First-principles data

When rhombohedral Mn3 O6 Te1 in R-3 is calculated with HSE06, the ΔHf is -1.66 eV/atom.

We ran r²SCAN on a (010)-oriented surface of monoclinic MgHg2Te3 (magnesium mercury telluride) in Cc and found that its r2SCAN-calculated energy of nondissociative adsorption of H2 is -0.08 eV.

When triclinic Ge7 O40 Sn24 Zr1 in P1 is calculated with r2SCANh, the net spin moment is 0.00 Bohr magnetons per atom.

When La3Ni3Sn4 in I-43d is calculated with r²SCAN, the ΔHf is -0.59 eV/atom.

We ran r2SCAN+rVV10 on a (100)-oriented monoclinic C6 F4 O2 surface in P21/c and found that its surface energy is 0.10 J/m^2.

We ran r²SCAN on a (100)-oriented orthorhombic intermetallic MnFe4 surface in Fmmm and found that its surface energy is 1.99 J/m^2.

We ran HSE06 on cubic CaNb2O6 (calcium niobium oxide) in Fm-3m and found that its computed min. direct gap is 2.88 eV and its bandgap calculated with spin–orbit coupling (SOC) is 2.84 eV.

When Ni2SiO4 in Pnma is calculated with r2SCAN+U, the volume is 10.2 Å³/atom. As measured, it has a volume of 10.11 Å³/atom (diffraction).

When stillwellite-type LaSiBO5 in P31 is calculated with r²SCAN, the net spin moment is 0.00 Bohr magnetons per atom.

We ran r2SCAN+rVV10 on tetragonal intermetallic Y2Cd in I4/mmm and found that its calculated density is 5.67 g/cc, its E_compound − E_competing phases is 28 meV atom⁻¹, its E_coh is 3.59 eV/atom and its DOS at EF is 0.68 per eV per atom.

We ran r2SCAN+rVV10 on Ca3Ni2Ga9 in Immm and found that its volume is 17.4 Å³/atom.

We ran the study of a defect (r2SCAN+rVV10, against HSE06's band edges) on the C interstitial in triclinic In5 Sb3 Sn1 Te1 in P1 and found that its defect formation energy E_f (EF at midgap, most favorable chemical potentials) is 4.11 eV and its ΔEf of the interstitial (EF at mid-gap, μ of the pure element) is 4.11 eV.